Simulation summary

compound  space group  system  method  remark  result  measured
VAg<sub>3</sub>  I4/mmm, No. 139  -  r2SCAN meta-GGA  not the ground state  energy of formation 0.3 eV/atom  -
HfTiCu  P4/nmm, No. 129  -  r2SCAN meta-GGA  -  energy of formation -0.1 eV/atom  -
Mg5HgSSe5  R3  -  GGA-PBEsol  -  mean electron mass 0.17 m_e  -
Sc3CoGa3Ge2  P-62m  -  PBEsol+SOC  -  density of states within about 0.2 eV of the Fermi level 0.320 states/eV per atom  -
Ir<sub>3</sub>Co<sub>4</sub>Pt  P4mm, No. 99  -  GGA-PBEsol  -  lattice constant a 2.647 Å; lattice constant c 14.16 Å; density 16.86 g/cm³; mean distance to the nearest neighbour 2.518 Å  -
NiGa<sub>2</sub>  P4/mmm, No. 123  -  WC  -  density of states within about 0.2 eV of the Fermi level 0.485 states/eV per atom; mean Fermi velocity 6.698 10⁵ m/s  -
K<sub>3</sub>CuS<sub>2</sub>  I4<sub>1</sub>/amd, No. 141  -  HSE06 hybrid DFT  doubtful: it includes the strain energy of another functional's geometry  energy of formation -1.0 eV/atom  -
Ni<sub>2</sub>CuAl<sub>3</sub>  P3m1, No. 156  -  r2SCAN meta-GGA  -  energy of formation -0.2 eV/atom  -
RuNi3Ge2Si2  Amm2  -2% uniaxial strain along [010]  GGA-PBEsol  -  density of states within about 0.2 eV of the Fermi level 0.224 states/eV per atom; energy relative to the unstrained cell 0.844 meV/atom; uniaxial stress, positive in tension -0.847 GPa  -
C<sub>6</sub>H<sub>6</sub>In<sub>2</sub>F<sub>2</sub>O<sub>4</sub>  P-1, No. 2  at 0.5 GPa  r2SCAN+D3(BJ)  doubtful  hole mass (harmonic mean over directions) 3.249 m_e  -
cubic perovskite SrNbO<sub>3</sub>  Pm-3m, No. 221  -  PBEsol+DMFT  -  largest lasting moment of a d shell in the paramagnet 0.144 μB; largest instantaneous moment of a d shell 1.492 μB; mass enhancement of the quasiparticles 1.216  -
Ce<sub>2</sub>AsCl<sub>2</sub>I  P4mm, No. 99  -  PET-OMat-S (machine-learned potential)  -  elastic constant C44 8.43 GPa; Poisson's ratio (Hill average) 0.341; longitudinal speed of sound in a polycrystal 3.468 km/s; transverse speed of sound in a polycrystal 1.705 km/s; elastic Debye temperature 190.4 K  -
InCuSe  R-3m, No. 166  -  vdW-DF-cx  doubtful: it includes the strain energy of another functional's geometry  energy of formation 0.1 eV/atom  -
Br  I4/m, No. 87  -  HSE06+D3  -  volume 41 Å³/atom  Br (Cmce): volume 32.25 Å³/atom (80 K, diffraction)
Sc<sub>2</sub>Ag<sub>2</sub>Cu<sub>2</sub>InGa  P-4m2, No. 115  -  r2SCAN meta-GGA  -  density 7.592 g/cm³; mean distance to the nearest neighbour 2.773 Å  -
Co<sub>5</sub>CuAl<sub>4</sub>  P4/mmm, No. 123  at 10 GPa  GGA-PBEsol  -  volume 11 Å³/atom  -
TiWN  P4/nmm, No. 129  -  r2SCAN meta-GGA  -  density 11.39 g/cm³; mean distance to the nearest neighbour 2.058 Å; lattice constant a 3.085 Å; lattice constant c 7.526 Å; mean distance from the W site to its first shell of neighbours 2.074 Å  -
SnGe  C2/m, No. 12  -  PET-MAD-S 1.6 (machine-learned potential)  -  volume 29 Å³/atom  -
MnGeSe4  P2/m  spins alternating (010) planes  r2SCAN+rVV10  -  density of states within about 0.4 eV of the Fermi level 0.293 states/eV per atom; largest spin moment on one atom 3.114 μB  -
C<sub>10</sub>H<sub>4</sub>Cl<sub>2</sub>N<sub>2</sub>S  P-1, No. 2  at 6 GPa  r2SCAN+D3(BJ)  -  volume 10 Å³/atom  C10H4Cl2N2S (P-1) at ambient pressure: volume 13.25 Å³/atom (299 K, diffraction)
Co5Al6  Immm  -  PET-OMat-S (machine-learned potential)  without LO-TO splitting  top optical phonon 393 cm-1  -
AlIn<sub>2</sub>Se<sub>3</sub>  P1, No. 1  +2.4% [010] uniaxial strain  MVS  -  calculated smallest direct gap 2.108 eV  -
CSe2  P42/mnm  -  rVV10  -  lowest optical phonon at the zone centre (negative if imaginary) 27.74 cm⁻¹  -
PbCdSeTe  P3m1, No. 156  -  r2SCAN meta-GGA  -  lattice constant a 4.395 Å; lattice constant c 8.744 Å; density 5.974 g/cm³; mean distance to the nearest neighbour 2.825 Å  -